Li2Sb(AsF6)F6 (R-3, no. 148) by G0W0 with spin-orbit coupling -> calculated band gap E_g 10.82 eV
L10 CoPt (P4/mmm), (101) surface by DFT (r2SCAN) -> work function 5.06 eV
gallium monoarsenide by hybrid DFT (HSE06) -> calculated minimum vertical gap between the valence and conduction bands 1.36 eV, calculated band-gap energy (incl. SOC) 1.24 eV [experimental value: band gap = 1.42 eV (cubic, direct), band gap = 1.4 eV (300 K)]
Sc5Ti3N8 (R-3m) by DFT (r2SCAN) -> calculated density 4.73 g/cc, decomposition energy (negative if stable) 4 meV/atom, cohesion energy 6.62 eV per atom, N(E_F) 0.27 per eV per atom
Co2VSi (Fm-3m) by DFT (r2SCAN) -> shear modulus μ 110 GPa, elastic modulus 287 GPa
Sc7Pd39BeSn8Si (Imm2), (010) surface by DFT (r2SCAN) -> E_surf 1.36 J m-2
magnesium cadmium oxide MgCdO2 (R-3m, no. 166) by hybrid DFT (HSE06) -> E_form -1.86 eV per atom
iridium silicide Ir5Si3 (Pbam, no. 55) by MS2 -> average volume per atom 13.4 Å³ per atom
intermetallic Ba2La5Cu10Au2 (R-3m, no. 166) by DFT (r2SCAN) -> net magnetic moment μ 0.00 Bohr magnetons per atom
Nb6I13F (C222_1, no. 20) by r2SCAN+rVV10 -> average volume per atom 34.5 Å³ per atom
cadmium zinc tin nitride CdZn2Sn3N6 (P2_1, no. 4) by the study of doping limits (r2SCAN+rVV10, against HSE06's band edges) -> p-type pinning level E_pin − E_VBM 1.32 eV, n-type Fermi-level limit below E_C -1.49 eV
Zr2NiAl3 (R-3m) by DFT (r2SCAN) -> shear modulus μ 95 GPa, elastic modulus 230 GPa
Rb5Li4CuMg2Zn3TeS9 (Imm2, no. 44), P substituting for S by the study of a defect (r2SCAN+rVV10, against HSE06's band edges, with one trapped carrier's self-interaction removed) -> formation energy of the defect with the Fermi level at mid-gap, under growth conditions that favour it 1.25 eV
BiGeSbO6 (P312) by DFT (r2SCAN) -> shear modulus μ 75 GPa, elastic modulus 193 GPa
Mg5Ga2Se8 (P2) by the study of doping limits (r2SCAN, against HSE06's band edges) -> p-type pinning level E_pin − E_VBM 0.76 eV, n-type Fermi-level limit below E_C 0.71 eV, lower of the n-type and p-type doping limits 0.71 eV
rock salt strontium monoxide by DFT (r2SCAN) -> ε_∞ (r2SCAN) 3.52 [experimental value: electronic permittivity = 3.46 (rocksalt)]
intermetallic Zr6Pd16Al7 (Fm-3m, no. 225), H interstitial defect by DFT (r2SCAN) -> H binding energy (one added atom) 0.75 eV, V(host + one H atom) − V(host) -0.4 Å3, net cell magnetic moment change ΔM for one added H atom 0.00 Bohr magnetons
Ti2CF2 (R-3m, no. 166) by r2SCAN+rVV10 -> net magnetic moment μ 0.00 Bohr magnetons per atom
otavite (cadmium(II) carbonate) (R-3c, no. 167) by hybrid DFT (HSE06) -> average volume per atom 11.6 Å³ per atom [experimental value: volume = 11.39 Å³/atom (diffraction)]
Rb4Nb4SbO6(B2O5)3(BO3) (P1, no. 1) by DFT (r2SCAN) -> shear modulus μ 21 GPa, elastic modulus 53 GPa
magnesium tungsten oxide Mg2W3O8 (P6_3mc, no. 186) by derived from HSE06, and from the study of doping limits (r2SCAN, against HSE06's band edges) -> doping-limit window width 2.74 eV
cesium bismuth sulfide Cs3BiS3 (P2_13, no. 198) by DFT (r2SCAN) -> average volume per atom 40.0 Å³ per atom
copper zinc silicon selenide (P-42_1m, no. 113) by DFT (r2SCAN) -> compression modulus 70 GPa
Ca4Sb2Te (I-42d) by r2SCAN+rVV10 -> calculated density 4.20 g/cc, decomposition energy (negative if stable) -21 meV/atom, cohesion energy 3.86 eV per atom
calcium tin niobium fluoride Ca7SnNb8F48 (Cm, no. 8) by r2SCANh -> calculated band gap E_g 1.52 eV
CoRu (Pmma) by DFT (r2SCAN) -> calculated band gap E_g 0.00 eV
RbCa2Mo2O8(OH)·H2O (P1, no. 1) by hybrid DFT (HSE06) -> E_form -2.10 eV per atom
Na2CuBeAl3Si2 (Imm2) by DFT (r2SCAN) -> net magnetic moment μ 0.00 Bohr magnetons per atom
zirconium telluride Zr10Te11 (P3m1, no. 156), (0001) face by DFT (r2SCAN) -> E_surf 0.07 J m-2
titanium fluoride Ti4F15 (P2_1, no. 4), (101) face by r2SCAN+U+rVV10 -> E_surf 0.24 J m-2
CaSiAs2 (I-42d) by DFT (r2SCAN) -> calculated density 3.75 g/cc, decomposition energy (negative if stable) 73 meV/atom, cohesion energy 3.82 eV per atom
BaLa9As8SeS (Pmmm, no. 47) by r2SCAN+rVV10 -> average volume per atom 29.6 Å³ per atom